DFT results

formula & space group & case & functional & remark & result & measured \\
\hline
P-copper tungsten sulfide & - & atomically thin sheet, number of layers: 1 & PET-OMAD-S+D3(BJ) (machine-learned potential) & - & cleaving energy 0.55 J/m^2 & - \\
body-centered cubic palladium & - & - & PBE & - & computed band gap 0.00 eV & Pd (Fm-3m): band gap = 0 eV (a metal, no gap) \\
rhombohedral CrMnTe$_2$ & R3m & (11-20) surface plane, 8.9-Å-thick slab & LDA & doubtful: it includes the strain energy of another functional's geometry & surface energy γ 0.22 J/m^2 & - \\
wurtzite cadmium(II) telluride & P6$_3$mc & (11-20) surface plane, 6.9-Å-thick slab & HSE06@PBE & - & computed band gap 2.55 eV & CdTe (wurtzite, P63mc): band gap = 1.53 eV (nanostructure, micro-photoluminescence) \\